{"compound": "Fe2S3", "space_group": "R-3c", "system": "(0001) surface, 11.7 Å film", "method": "PBE", "remark": "doubtful", "mean NN distance [Å]": 2.185, "extent of the slab's atomic coordinates along the surface normal [Å]": 10.85, "smallest interatomic separation [Å]": 2.079}
{"compound": "monoclinic TiNbO4", "space_group": "Cm", "method": "PBE", "formation enthalpy [eV/atom]": -2.74}
{"compound": "rhombohedral GeSe", "space_group": "R3m", "system": "(11-20) surface, 15.7 Å film", "method": "MACE-MPA-0 (machine-learned potential)", "γ_surf [J/m^2]": 0.18}
{"compound": "orthorhombic HfTa2C3", "space_group": "Immm", "method": "PBE", "a-axis lattice constant [Å]": 3.200, "cell length b [Å]": 4.531, "lattice parameter c [Å]": 9.600, "crystal density [g/cm3]": 13.76, "mean NN distance [Å]": 2.251, "smallest interatomic separation [Å]": 2.247}
{"compound": "monoclinic Si5C3Sn2", "space_group": "Cm", "method": "r2SCAN", "crystal density [g/cm3]": 4.336, "mean NN distance [Å]": 2.020, "a-axis lattice constant [Å]": 13.10, "cell length b [Å]": 3.165, "lattice parameter c [Å]": 9.420, "β angle of the conventional unit cell [°]": 125.8}
{"compound": "cubic Si4GeC3", "space_group": "P-43m", "system": "point defect Ga_Si, with 25% gallium", "method": "PBE", "remark": "doubtful", "average distance from the dopant site to its 4 nearest neighbors [Å]": 2.166, "relative variation of the volume per atom [%]": 2.854}
{"compound": "(001) monoclinic HfO2 surface", "system": "10.6 Å thick", "method": "MACE-MPA-0 (machine-learned potential)", "γ_surf [J/m^2]": 1.19}
{"compound": "orthorhombic Fe5Ni", "space_group": "Cmmm", "method": "PBEsol", "atomic volume [Å^3/atom]": 10.8}
{"compound": "(110) rock-salt CaO surface", "space_group": "Fm-3m", "system": "3.4 Å thick", "method": "PBE", "ionization energy [eV]": 3.83}
{"compound": "(10-10) wurtzite AlP surface", "space_group": "P6_3mc", "system": "6.7 Å thick", "method": "HSE06", "calculated E_gap [eV]": 2.60, "experiment": "bulk AlP (F-43m): band gap 2.45 eV (300 K, indirect)"}
{"compound": "triclinic H5P3O10", "space_group": "P-1", "method": "r²SCAN+D3(BJ)", "CBM effective mass [m0]": 0.52}
{"compound": "orthorhombic MoReS3Se", "space_group": "Pmn2_1", "system": "ultrathin sheet, 1 layer thick", "method": "PBE+D3(BJ)", "density of states within about 0.2 eV of the Fermi energy [states/eV per atom]": 0.510}
{"compound": "(010) monoclinic GeSi2N4 surface", "space_group": "P2_1/m", "system": "7.4 Å thick", "method": "optB88-vdW", "ionization energy [eV]": 5.95}
{"compound": "(10-10) wurtzite CdSe surface", "system": "11.4 Å thick", "method": "r2SCAN", "CBM depth below vacuum [eV]": 4.39, "experiment": "CdSe (P63mc): electron affinity 4.95 eV (approximate value)"}
{"compound": "δ-Pd2Al3", "system": "neutral point defect B_i, 30-atom supercell, Al-rich conditions", "method": "PET-MAD-S 1.6 (machine-learned potential)", "formation energy [eV]": 2.34}
{"compound": "trigonal ScInGaN3", "space_group": "P3m1", "system": "neutral point defect Vac_N (next to 3 In and 3 Sc), supercell of 24 atoms", "method": "PBE", "remark": "doubtful: the moment doesn't fit the electron count, so bands are partly filled on this k-mesh", "net spin magnetic moment per cell [Bohr magnetons]": 0.793, "largest single-site spin moment (m_max) [Bohr magnetons]": 0.082}
{"compound": "NaYO2", "space_group": "R-3m", "system": "(11-20) surface, 3.4 Å film", "method": "HSE06@PBE", "ionization energy [eV]": 5.57}
{"compound": "(010) monoclinic In2AsSb surface", "space_group": "Cm", "system": "5.7 Å thick", "method": "PBE", "vacuum work function [eV]": 4.33}
{"compound": "MnP-type NiSi", "space_group": "Pnma", "system": "(100) surface, 7.8 Å film", "method": "PBE", "γ_surf [J/m^2]": 2.09}
{"compound": "hexagonal La2Ru6SiGe3", "space_group": "P-6m2", "method": "PBEsol", "crystal density [g/cm3]": 9.218, "mean NN distance [Å]": 2.584, "a-axis lattice constant [Å]": 5.613, "lattice parameter c [Å]": 7.460, "mean bond length at the Ge site for 6-fold coordination [Å]": 2.481, "mean bond length at the Si site for 6-fold coordination [Å]": 2.440}
{"compound": "Ta3Nb4VC6N2", "space_group": "Cm", "method": "PBE", "density of states within about 0.4 eV of the Fermi energy [states/eV per atom]": 0.642}
{"compound": "corundum V2O3", "space_group": "R-3c", "system": "(0001) surface, 7.1 Å film", "method": "LDA", "remark": "doubtful", "vacuum work function [eV]": 3.79, "experiment": "V2O3 (R-3c): work function 4.9 eV (average for clean surface)"}
{"compound": "3R-MoS2", "system": "ultrathin sheet, 3 ML", "method": "HSE06@PBE", "remark": "doubtful", "ionization energy [eV]": 5.55, "experiment": "MoS2 (2H monolayer, P63/mmc): ionisation energy 6.02 eV (monolayer, UPS)"}
{"compound": "(010) orthorhombic CoPtSi2 surface", "space_group": "Pmc2_1", "system": "17.7 Å thick", "method": "PBEsol", "vacuum work function [eV]": 4.80}
{"compound": "monoclinic MgZn4CdO6", "space_group": "C2", "method": "PBEsol", "CBM effective mass [m0]": 0.14}
{"compound": "monoclinic W2MoS5Te", "space_group": "Cm", "method": "PBE+D3(BJ)", "remark": "doubtful", "CBM effective mass [m0]": 0.60}
{"compound": "CoSBr", "space_group": "Pmmn", "method": "rev-vdW-DF2", "atomic volume [Å^3/atom]": 19.5}
{"compound": "tetragonal CdS", "space_group": "I4/mmm", "system": "ε_biaxial = +3%, strain plane (001)", "method": "PBEsol", "a-axis lattice constant [Å]": 3.937, "lattice parameter c [Å]": 5.290}
{"compound": "trigonal Ta2N", "space_group": "P-31m", "system": "neutral point defect Vac_N (site 1 of 2), 27-atom supercell, Ta-rich conditions", "method": "MACE-MPA-0 (machine-learned potential)", "formation energy [eV]": 0.52}
{"compound": "triclinic NbOI2", "space_group": "P1", "system": "neutral point defect Vac_Nb, supercell of 32 atoms", "method": "r²SCAN0", "remark": "doubtful", "calculated largest energy gap near the Fermi level [eV]": 2.044, "experiment": "NbOI2 (C2): optical gap 1.74 eV (nanostructure, 100 nm, optical absorption)"}
{"compound": "orthorhombic HfTi3Si8", "space_group": "Amm2", "system": "point defect In_Si (next to 2 Hf, 6 Si and 4 Ti), with 12.5% indium", "method": "PBE", "density of states within about 0.4 eV of the Fermi energy [states/eV per atom]": 0.314}
{"compound": "cubic GeSi7", "space_group": "P-43m", "system": "point defect Al_Si (next to 1 Ge and 3 Si), substitution level 1/28", "method": "MACE-MPA-0 (machine-learned potential)", "substitution energy [eV]": 0.39}